GLLB-SC run on In3Al2GaSe6, sheet, +0.75% biaxial strain in its plane finished: calculated E_gap = 3.09 eV
PBEsol run on tetragonal NaNbO3 in P4/mbm, +0.5% biaxial strain in the (100) plane finished: calculated E_gap = 1.63 eV; vs experimental value: unstrained NaNbO3 (Pbcm): band gap = 3.78 eV (295 K, spectroscopic ellipsometry)
r2SCAN run on monoclinic CdZnO2 in #8, ε_biax = -3% in the (001) plane finished: calculated E_gap = 0.38 eV
HSE06@PBE run on rock-salt CsCl in Fm-3m, +2% biaxial strain in the (001) plane finished: calculated E_gap = 6.14 eV; vs experimental value: unstrained CsCl (CsCl type, Pm-3m): band gap = 8.3 eV (mostly low-temperature values)